First-principles data

When W2Na2O7 (Cmc2_1) is calculated with r²SCAN+rVV10, the density is 6.43 g/cm³, the energy above competing phases is -2 meV/atom and the cohesive energy is 5.90 eV/atom.
We ran r²SCAN on PdSb2 (Pa-3) and found that its shear modulus is 37 GPa and its Young's modulus is 98 GPa.
We ran r²SCAN on the (001) Ta2ZrN surface (P4/nmm) and found that its adsorption energy of H by r2SCAN is 0.188 eV.
We ran r²SCAN on SrAl2SiO3N2 (P212121) and found that its electronic permittivity by r2SCAN is 3.28.
We ran HSE06+D3 on ordered As2Te0.75S2.25 (P-1) and found that its theoretical band gap is 1.03 eV.
We ran HSE on Cs3OBr (P6_3/mmc) and found that its theoretical band gap is 3.01 eV.
When PtNiCa2P2 (Pmc2_1) is calculated with HSE, the theoretical least direct gap is 0.48 eV.
We ran r²SCAN+rVV10 on BeLi2SiO4 (Pc) and found that its density-of-states mass of the electrons is 0.56 mₑ, its density-of-states mass of the holes is 3.96 mₑ, its electrons' least distance to the next band, among the states near their edge is 2.50 eV, its electron mass in the lightest direction is 0.56 mₑ, its electron mass in the heaviest direction is 0.58 mₑ and its distance from the electrons' edge to the other spin's is 0.00 eV.
When Sc2Si3O9 (P63/mcm) is calculated with r²SCAN, the shear modulus is 53 GPa and the Young's modulus is 143 GPa.
We ran RPBE on the (0001) ZnNi2Ba4 surface (P-3m1) (slab: large) (remark: relaxed again to a volume 15% larger than its try's) and found that its adsorption energy of H by RPBE is -0.61 eV, its adsorption energy of S by RPBE is -2.91 eV and its adsorption energy of H less that of S by RPBE is 2.30 eV.
When Dy5S4 (R-3m) is calculated with r²SCAN, the density is 7.72 g/cm³, the energy above competing phases is 25 meV/atom and the states at Fermi level is 0.53 per eV per atom.
When Ga2Mn6N (Fm-3m) is calculated with r²SCAN, the density is 6.74 g/cm³, the energy above competing phases is 8 meV/atom, the cohesive energy is 3.61 eV/atom and the states at Fermi level is 0.51 per eV per atom.
When the (10-12) Nb5Ge3C surface (P6_3/mcm) is calculated with r²SCAN, the surface energy is 2.18 J/m².
When MoVTi3 (P2_1/m) is calculated with r²SCAN, the largest atomic moment is 1.64 μB, the magnetisation is 0.00 T, the size of the spin polarisation at Fermi level is 0.00 % and the lead of parallel spins over the best other order is -57 meV per magnetic atom.
We ran r²SCAN+rVV10 on the (001) TiTeSe surface (P2_1/m) and found that its work function is 5.18 eV.
When Al31WO48 (R3) is calculated with r²SCAN, the density is 4.31 g/cm³, the energy above competing phases is 43 meV/atom and the cohesive energy is 6.42 eV/atom.
We ran r²SCAN+rVV10 on BiNi3La3 (P6_3/m) and found that its bulk modulus is 53 GPa.
We ran r²SCAN+rVV10 on Pt2KTe3 (R-3m) and found that its density is 7.67 g/cm³, its energy above competing phases is -13 meV/atom and its cohesive energy is 4.09 eV/atom.
We ran r²SCAN on ordered Hf0.2Zr0.8N (I4/m) and found that its shear modulus is 157 GPa and its Young's modulus is 393 GPa.
We ran PBE0 on CdMg2Se3 (Cc) and found that its formation energy is -1.21 eV per atom.
We ran G₀W₀@r²SCAN on Be2Ge2As3P (C2) (start: r²SCAN) and found that its least direct gap by G0W0 from r2SCAN is 1.87 eV and its excess of the least direct gap over the band gap by G0W0 from r2SCAN is 0.37 eV.
When ZnCaSi (P6_3/mmc) is calculated with r²SCAN+rVV10, the theoretical band gap is 0.00 eV.
We ran r²SCAN+rVV10 on ordered Hg0.75Zn0.25S (I-42m) and found that its density is 6.93 g/cm³, its energy above competing phases is 38 meV/atom and its cohesive energy is 2.40 eV/atom.
In experiments on TiS2 (P-3m1), the volume is 19.14 Å³/atom (diffraction). When 1T-TiS2 (P-3m1) (NM calculation) is calculated with rev-vdW-DF2, the volume is 18.8 Å³ per atom.